Crystal & Symmetry & System & Theory & Remark & E$_{vac}$ − E$_F$ [eV] & measured \\
\hline
Y$_5$Bi$_4$S & I4/m, #87 & (001) surface plane, 6.1 Å film & r2SCAN+SOC & - & 3.56 & - \\
Mg4In3Ga & P4/mmm & (110) surface, 6.8 Å film & HSE12 & - & 3.97 & - \\
Au$_5$Cu & P$\bar{6}$2m, #189 & (10$\bar{1}$0) surface plane, 8.5 Å film & r2SCAN+SOC & - & 5.04 & - \\
Mg$_2$Y$_3$ & P4/mmm, #123 & (101) surface plane, 10.9 Å film & HSE12s & - & 3.25 & - \\
Sc5SbSe5 & - & (100) film, about 12 Å thick (on the ordered crystal's own axes) & PBEsol & - & 3.84 & - \\
tantalum carbosulfide & - & sheet & r2SCAN+SOC & - & 5.48 & - \\
BaGeAs & - & (11-20) film, about 9 Å thick & PBEsol & - & 3.20 & - \\
Ru$_2$NiCu$_5$ & P3m1, #156 & (11$\bar{2}$0) surface plane, 3.9 Å film & HSE06 & doubtful & 4.15 & - \\
TiMo$_2$NbC$_4$ & C2/m, #12 & (010) surface plane, 7.7 Å film & HSE06 & - & 3.90 & - \\
CaMgIn & P4/nmm, #129 & (100) surface plane, 13.3 Å film & HISS & - & 3.23 & - \\
monoclinic 1T'-tungsten(IV) telluride & - & sheet, 2 layers & rVV10 & - & 4.63 & WTe2 (Pmn21): work function = 4.9 eV ((001) face, laser ARPES) \\
Ti$_2$Ge & P4/nmm, #129 & (100) surface plane, 11.0 Å film & optB88-vdW & - & 3.96 & - \\